[DFT-r2SCAN] F4HgLiRb [P21/m]: volume per atom = 15 Å³ per atom
[DFT-r2SCAN] Cu3In7 [Im-3m]: volume per atom = 21 Å³ per atom
[DFT-r2SCAN] CuInHfSeS2 [Cmcm]: volume per atom = 22 Å³ per atom
[DFT-r2SCAN] Ag2Pd3Pt [P21/m]: volume per atom = 16 Å³ per atom
[DFT-r2SCAN] Cu5Ge3Sr2 [Ibam]: volume per atom = 18 Å³ per atom
[r2SCAN+rVV10] Rb2KPaI8 [P-1]: volume per atom = 46 Å³ per atom
[DFT-r2SCAN] KO8P2Ru [P-1]: volume per atom = 14 Å³ per atom
[r2SCAN+U+rVV10] TlFeBr4 [I41/amd]: volume per atom = 37 Å³ per atom [measured: TlFeBr4 (Pnna): volume 33.91 Å³/atom (diffraction)]
[r2SCAN+rVV10] Ca2Se3Sr [Immm]: volume per atom = 27 Å³ per atom
[DFT-r2SCAN] CaNi5P3 [Cmcm]: volume per atom = 13 Å³ per atom
[DFT-r2SCAN] SSe2TeZn4 [I-42m]: volume per atom = 23 Å³ per atom
[DFT-r2SCAN] C2HfMo [R3m]: volume per atom = 11 Å³ per atom
[r2SCAN+rVV10] Ce2S6Tl2U [C2/m]: volume per atom = 30 Å³ per atom
[r2SCAN+rVV10] S4SnSr2 [P21/m]: volume per atom = 27 Å³ per atom [measured: S4SnSr2 (Ama2): volume 26.61 Å³/atom (diffraction)]
[DFT-r2SCAN] Er2CF2 [P-3m1]: volume per atom = 14 Å³ per atom
[r2SCAN+rVV10] Tl3Sc2InTe6 [C2/m]: volume per atom = 32 Å³ per atom
[r2SCAN+rVV10] AgCl9K3Mg2 [C2/m]: volume per atom = 25 Å³ per atom
[DFT-r2SCAN] AcC2LiO6 [C2/c]: volume per atom = 12 Å³ per atom
[r2SCAN+rVV10] ClI8Pa2 [C2/m]: volume per atom = 49 Å³ per atom
[DFT-r2SCAN] Ba2Ti4O9F2 [C2/m]: volume per atom = 13 Å³ per atom
[r2SCAN+rVV10] Fr2Te3U [C2/m]: volume per atom = 45 Å³ per atom
[DFT-r2SCAN] NbVW4Mo2 [P-4m2]: volume per atom = 16 Å³ per atom
[r2SCAN+U] AlCa3FeO12Si3 [Ia-3]: volume per atom = 11 Å³ per atom
[DFT-r2SCAN] AgCu3 [P4/nmm]: volume per atom = 13 Å³ per atom
[DFT-r2SCAN] Ga4IrRh2Sr [R-3m]: volume per atom = 18 Å³ per atom
[DFT-r2SCAN] Al2Hf3Ir2NiZn [Amm2]: volume per atom = 16 Å³ per atom
[DFT-r2SCAN] Ga2Ge3Sc3 [I4cm]: volume per atom = 18 Å³ per atom
[DFT-r2SCAN] AuGa2Sc3 [P4/mmm]: volume per atom = 19 Å³ per atom
[DFT-r2SCAN] CaAg2TeS4 [Imma]: volume per atom = 21 Å³ per atom
[r2SCAN+rVV10] CsGeSbTe3 [P21/m]: volume per atom = 38 Å³ per atom
[DFT-r2SCAN] CdH4N12P6 [Cmce]: volume per atom = 10 Å³ per atom
[DFT-r2SCAN] HfTiCu2 [Pmmn]: volume per atom = 16 Å³ per atom